Calculated properties

We ran r2SCAN on the (001) surface of TiAu2 in I4/mmm (16.9 Å film) (remark: doubtful: it includes the strain energy of another functional's geometry) and found that its surface energy is 1.74 J/m2.
We ran rSCAN on trigonal Si$_4$Ge$_2$CSn in P3m1, no. 156 and found that its density of states within about 0.4 eV of the Fermi level is 0.168 states/eV per atom.
We ran revPBE+D3(BJ) on tetragonal GaAl$_4$P$_5$ (100) in I$\bar{4}$m2, no. 119 (3.9 Å film) and found that its ionization energy is 5.91 eV.
We ran PBE+D3(BJ) on an atomically thin sheet of monoclinic BiSbTe$_3$ in P2/m, no. 10 (3 layers) and found that its calculated smallest direct gap is 0.353 eV.
When hexagonal NbW$_2$SnS$_8$ in P$\bar{6}$m2, no. 187 is calculated with revTPSS, the density of states within about 0.4 eV of the Fermi level is 0.234 states/eV per atom.
We ran LDA on tetragonal Ni$_2$B (101) in I4/mcm, no. 140 (6.5 Å film) and found that its density of states within about 0.2 eV of the Fermi level is 0.678 states/eV per atom.
When the (100) surface of Al3N2As in Imm2 (6.6 Å film) is calculated with PBEsol (remark: doubtful: it includes the strain energy of another functional's geometry), the surface energy is 1.10 J/m2.
When monoclinic Nb$_6$C$_5$ is calculated with SevenNet-0 (machine-learned potential), the volume is 12.4 Å³/atom. Measurements on it find a volume of 12.00 Å³/atom (diffraction).